Calculated properties

Hf$_{2}$CoSi$_{2}$(010) surface [C2/m], 5.8 Å slab
functional: HSE06 hybrid DFT
calculated band gap: 0.0 eV

Mg$_{2}$Al$_{2}$Se$_{3}$Te$_{2}$ [P$\bar{3}$m1], two-dimensional crystal, 1 ML
functional: PBEsol+D3(BJ)
energy of formation: -0.8 eV/atom

La$_{2}$PdCu$_{3}$Sn$_{4}$ [C222], Ge$_{Sn}$ (site 2 of 3), substitution level 1/12
functional: HSE06 hybrid DFT
substitution energy: 0.1 eV

V$_{4}$SiSb$_{2}$(101) surface [I4/mcm], 8.4 Å slab
functional: DFT (PBEsol)
work function: 4.3 eV

MgSnO$_{3}$ [Cmcm]
functional: HSE06 hybrid DFT
energy of formation: -2.0 eV/atom

In$_{2}$Ga$_{4}$P$_{5}$As [R3], N$_{P}$ (next to 4 Ga), substitution level 1/10
functional: r2SCAN meta-GGA
substitution energy: 1.6 eV

Cr$_{8}$N [P4$_{2}$/mnm]
functional: HSE06 hybrid DFT
density of states within about 0.4 eV of the Fermi level: 0.560 states/eV per atom

TlMnAsI$_{6}$(11$\bar{2}$0) surface [P312], 14.6 Å slab
functional: r2SCAN meta-GGA
largest spin moment on one atom: 4.419 μB

TaSnSe$_{2}$ [P$\bar{6}$m2]
functional: DFT (PBEsol)
lowest optical phonon at the zone centre (negative if imaginary): 29.82 cm⁻¹

ordered InTe$_{0.4}$Se$_{0.4}$S$_{0.2}$ [R3m], I$_{S}$, substitution level 1/4
functional: DFT (PBEsol)
substitution energy: 0.5 eV

CaInVF6 [P312], neutral Ne interstitial, 27-atom cell
functional: HLE16
net spin moment of the cell: 6 μB
largest spin moment on one atom: 2.130 μB

HfNb$_{3}$V$_{2}$N$_{6}$ [P3m1], Pb$_{Hf}$, substitution level 1/4
functional: DFT (PBEsol)
density of states within about 0.4 eV of the Fermi level: 0.352 states/eV per atom

VNbO$_{4}$ [I4$_{1}$/a]
functional: HSE06 hybrid DFT
largest spin moment on one atom: 1.630 μB

WTi2S6 [P-31m]
functional: DFT (PBEsol)
energy of formation: -1.0 eV/atom

Si$_{2}$N$_{2}$O [Cmc2$_{1}$], Se$_{O}$, substitution level 1/12
functional: HSE12
calculated widest gap near the Fermi level: 6.419 eV
calculated gap between filled and empty levels: 6.419 eV

K2LiGaAs2 [Cmce]
functional: HISS
calculated smallest direct gap: 1.825 eV

Ni$_{2}$SiO$_{4}$ [Fd$\bar{3}$m]
functional: DD-PBE0
calculated widest gap near the Fermi level: 3.747 eV
calculated gap between filled and empty levels: 3.747 eV
largest spin moment on one atom: 1.695 μB
expt.: Ni2SiO4 (Pnma): ordered moment 2.08 μB (for Ni, 2 K, neutron powder diffraction)

Ba2ThAg2Se5 [C2/m], (100) surface, 6.3 Å film
functional: r2SCAN meta-GGA
calculated smallest direct gap: 0.929 eV

ZrGeO$_{4}$ [C2/c], Bi$_{Ge}$, substitution level 1/4
functional: DFT (PBEsol)
remark: doubtful: it relaxed to a cell whose proportions differ from the given one's by over 8%
net spin moment of the cell: 0.764 μB
largest spin moment on one atom: 0.148 μB

Sc2CF2, neutral C vacancy in a sheet, 35-atom cell, from the pure elements
functional: HSE06 hybrid DFT
remark: doubtful: it includes the strain energy of another functional's geometry
defect formation energy: 2.8 eV

SnZnSSe, two-dimensional crystal
functional: HSE06 hybrid DFT
calculated widest gap near the Fermi level: 2.539 eV
calculated gap between filled and empty levels: 2.539 eV

Ga$_{7}$SeN$_{8}$ [Cm], middle pair
functional: HSE06 hybrid DFT
calculated widest gap near the Fermi level: 2.058 eV
calculated gap between filled and empty levels: 2.058 eV
interaction energy of the pair (negative for attraction): -1.481 eV

Cr$_{3}$Ga$_{4}$ [C2/m]
functional: r2SCAN meta-GGA
lattice constant a: 9.979 Å
lattice constant b: 7.811 Å
lattice constant c: 7.745 Å

YCu$_{3}$Ga$_{2}$ [P6/mmm], Al$_{Ga}$, substitution level 1/12
functional: HSE06 hybrid DFT
density of states within about 0.4 eV of the Fermi level: 0.379 states/eV per atom

Ca$_{2}$Ir$_{4}$InGe$_{3}$ [C222]
functional: optB88-vdW
density of states within about 0.4 eV of the Fermi level: 0.427 states/eV per atom

HfSnO$_{4}$(010) surface [P2/c], 11.5 Å slab
functional: r2SCAN+D3(BJ)
surface energy: 1.8 J/m2

Ca$_{4}$BiTe$_{2}$Br [Cccm]
functional: BLYP+D3(BJ)
mean electron mass: 0.35 m_e

Hf2TaSe6, neutral Hf-on-Ta antisite in a sheet, 36-atom cell
functional: vdW-DF2
density of states within about 0.4 eV of the Fermi level: 0.355 states/eV per atom

ordered Ga$_{0.75}$Al$_{0.25}$P$_{0.25}$Sb$_{0.75}$ [Pmm2]
functional: HSE06 hybrid DFT
calculated widest gap near the Fermi level: 0.814 eV
calculated gap between filled and empty levels: 0.814 eV

Ca$_{2}$CdBi$_{2}$(100) surface [Cmc2$_{1}$], 7.1 Å slab
functional: DFT-LDA
ionization energy: 4.2 eV

InGa2P3 [C2], (100) surface, 11.8 Å film
functional: r2SCAN+D3(BJ)-ATM+SOC
ionization energy: 5.4 eV

TaNb$_{2}$WS$_{8}$ [Imm2]
functional: r2SCAN+D3(BJ)-ATM
density of states within about 0.4 eV of the Fermi level: 0.527 states/eV per atom